YTaO4 (space group P2/c)
functional: DFT (PBE)
remark: doubtful: it includes the strain energy of another functional's geometry
formation energy: -3.29 eV/atom
lab value: formation enthalpy = -2067 kJ/mol (M' monoclinic, powder, 298 K, oxide melt solution calorimetry with literature oxide enthalpies)

In$_4$BSc$_3$N$_8$ (space group P3m1, No. 156)
functional: r2SCAN meta-GGA
formation energy: -0.68 eV/atom

Mn$_3$InSn (space group Pnma, No. 62)
functional: DFT (PBE)
formation energy: 0.16 eV/atom

Zn$_2$TiMnO$_6$ (space group P4/mmm, No. 123)
functional: DFT (PBE)
formation energy: -1.50 eV/atom

NbWS3Se (space group P3m1)
functional: PBE+D3(BJ)
formation energy: -0.95 eV/atom

CaMg$_2$Sb$_2$ (space group P$\bar{3}$m1, No. 164)
functional: PET-MAD-S 1.6 (machine-learned potential)
formation energy: -0.90 eV/atom

NbTiN$_2$ (space group P$\bar{6}$m2, No. 187)
functional: PET-OMAD-S (machine-learned potential)
formation energy: -1.63 eV/atom

Si$_3$C$_2$Ge (space group P3m1, No. 156)
functional: rev-vdW-DF2
formation energy: 0.11 eV/atom

PtCoCu$_2$ (space group R3m, No. 160)
functional: optB88-vdW
formation energy: 0.04 eV/atom

GeSi$_{11}$ (space group Cm, No. 8)
functional: r2SCAN meta-GGA
remark: doubtful: it includes the strain energy of another functional's geometry
formation energy: 0.00 eV/atom

BeCd$_4$Zn$_3$S$_8$ (space group Pm, No. 6)
functional: PBE+D3
remark: doubtful: it includes the strain energy of another functional's geometry
formation energy: -0.75 eV/atom

fluorite-type PtAl$_2$
functional: DFT (PBEsol)
formation energy: -0.87 eV/atom
lab value: formation enthalpy = -252 kJ/mol (quoted from the de Boer and Pretorius compilations)

Ta$_4$CN$_3$ (space group Pm$\bar{3}$m, No. 221)
functional: SevenNet-l3i5 (machine-learned potential)
formation energy: -0.84 eV/atom

CuBiTe$_2$ (space group P3m1, No. 156)
functional: PET-OMat-S (machine-learned potential)
formation energy: 0.00 eV/atom
lab value: CuBiTe2 (phase not stated): formation enthalpy = -61.3 kJ/mol, or -0.159 eV/atom (298 K, EMF)

Al$_4$P$_3$As (space group Cm, No. 8)
functional: r2SCAN+D3(BJ)
formation energy: -0.69 eV/atom

Y$_3$InN$_4$ (space group Cmmm, No. 65)
functional: DFT-LDA
formation energy: -1.58 eV/atom

SiGe$_5$P$_8$ (space group Pm, No. 6)
functional: DFT (PBE)
remark: doubtful
formation energy: 0.20 eV/atom

HfTaN$_2$ (space group P4/mmm, No. 123)
functional: PW91
remark: doubtful: it includes the strain energy of another functional's geometry
formation energy: -1.50 eV/atom

Mo$_2$S$_3$Te (space group P$\bar{3}$m1, No. 164), ordering with P3m1 symmetry, 5% of pairs unlike
functional: DFT (PBE)
remark: doubtful: it includes the strain energy of another functional's geometry
formation energy: -0.67 eV/atom

ilmenite ZnSnO$_3$
functional: DFT-LDA
remark: doubtful: it includes the strain energy of another functional's geometry
formation energy: -1.72 eV/atom

Hf$_3$W$_5$N$_8$ (space group Pmm2, No. 25)
functional: r2SCAN+SOC
remark: doubtful: it includes the strain energy of another functional's geometry
formation energy: -0.76 eV/atom

In$_2$GaSb$_3$ (space group Cm, No. 8)
functional: MACE-MPA-0 (machine-learned potential)
formation energy: -0.13 eV/atom

K$_6$NbSbSe$_8$ (space group R3, No. 146)
functional: r2SCAN meta-GGA
formation energy: -1.18 eV/atom

InGaSe$_2$ (space group P$\bar{3}$m1, No. 164)
functional: DFT-LDA
remark: doubtful: it includes the strain energy of another functional's geometry
formation energy: -0.49 eV/atom

CsAgF$_2$ (space group P4/mmm, No. 123)
functional: DFT (PBE)
formation energy: -1.62 eV/atom

Mn3SSe2 (space group C2/m)
functional: MACE-MPA-0 (machine-learned potential)
formation energy: -0.41 eV/atom

Cu$_2$In$_5$ (space group I4/mmm, No. 139)
functional: r2SCAN meta-GGA
remark: doubtful: it includes the strain energy of another functional's geometry
formation energy: 0.08 eV/atom

AlNbO4 (space group P-4m2)
functional: PW91
formation energy: -2.66 eV/atom

ZnSnO2, sheet
functional: MACE-MPA-0 (machine-learned potential)
formation energy: -1.25 eV/atom

ScB$_5$N$_6$ (space group P$\bar{6}$m2, No. 187)
functional: DFT-LDA
remark: doubtful: it includes the strain energy of another functional's geometry
formation energy: -0.36 eV/atom

TiTaNb2Ru4 (space group Amm2)
functional: PET-OMat-S (machine-learned potential)
formation energy: -0.35 eV/atom

Mn$_2$Fe$_2$N (space group Pmma, No. 51)
functional: DFT (PBEsol)
remark: doubtful
formation energy: -0.12 eV/atom